Simulation summary

cubic cadmium sulphide (F-43m) by LDA → calculated smallest valence-to-conduction band gap at the same k-point 0.952 eV; vs measured: band gap 2.4 eV (sphalerite)
ordered Sc0.5Al0.5N (R-3m), +0.8% biaxial strain parallel to (0001) by LDA → m_h* (harmonic average over directions) 0.485 m_0, total energy per atom referenced to zero strain 2.205 meV atom⁻¹, mean biaxial stress (tension positive) 4.589 GPa
tetragonal barium peroxide by SevenNet-0 (machine-learned potential) → minimum optical phonon frequency ω_min at the Γ point (imaginary modes negative) 162.7 cm-1
AgCuSi (P6_3/mmc) by PET-MAD-S 1.6 (machine-learned potential) → compression modulus 108 GPa
C15 LaPt2 by PBEsol (remark: without LO-TO splitting) → highest optical phonon frequency at Γ 208 cm-1
Hf3BPb (Pm-3m) by r2SCAN → V/N 19.4 A^3/atom
Na2LiRh3O6 (C2/m) by PBEsol → average distance from Na to its 6 nearest neighbors 2.323 Å, average distance from Li to its 6 nearest neighbors 2.290 Å
rocksalt sodium hydride by PBE → V/N 14.2 A^3/atom; vs measured: volume 14.53 Å³/atom (diffraction)
rubidium (Im-3m), +1.6% (001) biaxial strain, out-of-plane dimension fixed by WC → D(E) averaged from about 0.2 eV below to about 0.2 eV above E_F 0.895 states/eV per atom, mean Fermi velocity ⟨v_F⟩ 7.350 10⁵ m/s
CoAgAl3 (P3m1), in the unit cell of CoCuAl3 by PBEsol → ab-plane electron-phonon resistivity at room temperature 5.288 micro-ohm cm, phonon resistivity ρ_ph parallel to c at room temperature 8.369 micro-ohm cm, λ_ep 0.129, average distance an electron travels between collisions at room temperature 27.95 nm
TiSiC2 (P-4m2) by PBEsol → Θ_D (elastic) 590.5 K
CrB-type CaSi (Cmcm), -0.8% biaxial strain in the (001) plane by PBEsol → length of lattice vector a 4.438 Å, cell parameter along the b axis 10.57 Å, unit cell dimension c 3.879 Å, D_calc 2.489 g cm⁻³, mean nearest-neighbour distance 2.735 Å, smallest first-neighbour distance of calcium 3.039 Å; vs measured: CaSi (Cmcm): a = 4.59, b = 10.795, c = 3.91 Å (diffraction, on the paper's own axes); unstrained CaSi (Cmcm): density 2.386 g/cm³ (X-ray)